Computed values

Compound	Symmetry	Case	Theory	Remark	Highest optical phonon frequency at Γ [cm^-1]	observed
Hg2Ge2N3As	C2	-	PBEsol	without LO-TO splitting	711	-
CuInSiS4	I-4	+0.5% biaxial strain in the (001) plane	r²SCAN+D4	without LO-TO splitting	526	-
AgCuTlInTe4	I-4	-	PET-OMat-S (machine-learned potential)	without LO-TO splitting	160	-
BeNa2I3Br	Cm	-	SevenNet-l3i5 (machine-learned potential)	without LO-TO splitting	470	-
CaScPt2Ga2	P-3m1	-	PBEsol	without LO-TO splitting	237	-
HfPt	P4/nmm	-	HISS	without LO-TO splitting	151	-
Mg2PbSiAs4	I-4	-	HSE06	without LO-TO splitting	386	-
AgCuAsO4	I-4	+3% shear strain between [100] and [001]	SevenNet-0 (machine-learned potential)	without LO-TO splitting	692	-
TiNbPd2	P4/mmm	-	PBEsol	without LO-TO splitting	267	-
La5Ag	P4/mmm	+3% biaxial strain in the (110) plane, other dimensions held	r²SCAN	without LO-TO splitting	90	-
AgSnSb	F-43m	+1.5% uniaxial strain along [001]	PBEsol+D3(BJ)	without LO-TO splitting	125	-
ordered In0.5Al0.5	Cmcm	-	PBEsol	without LO-TO splitting	264	-
V5Au	Cmmm	-	PET-MAD-S 1.6 (machine-learned potential)	without LO-TO splitting	289	-
ordered InAs0.2Sb0.8	I-4m2	-	PET-MAD-S 1.6 (machine-learned potential)	without LO-TO splitting	200	-
ordered LaCo2As0.5P1.5	Amm2	-	MACE-MPA-0 (machine-learned potential)	without LO-TO splitting	359	-
Lu2C3N6	C2/m	-	PET-MAD-S 1.6 (machine-learned potential)	without LO-TO splitting	2055	Lu2C3N6 (R-3c): highest zone-centre phonon = 2080 cm⁻¹ (infrared)
VSeCl	C2/m	-	rVV10	without LO-TO splitting	363	-
ZrW2AlC2	P63/mmc	-	PET-OMAD-S (machine-learned potential)	without LO-TO splitting	654	-
Zr2MoAu	Fm-3m	+3% biaxial strain in the (001) plane	HISS	without LO-TO splitting	210	-
wurtz-stannite Cu2CdSiSe4	-	+6.75% shear strain between [100] and [001]	PBEsol	without LO-TO splitting	408	-
Cd2HgSnS4	Pmm2	-	r²SCAN	without LO-TO splitting	275	-
LiLa2NbO6	P21/c	-0.5% biaxial strain in the (001) plane	r²SCAN	without LO-TO splitting	720	-
PdIn2	I4/mcm	+1.6% biaxial strain in the (100) plane	MACE-MPA-0 (machine-learned potential)	without LO-TO splitting	170	-
SnGe3C2	P3m1	-	HSE06	without LO-TO splitting	681	-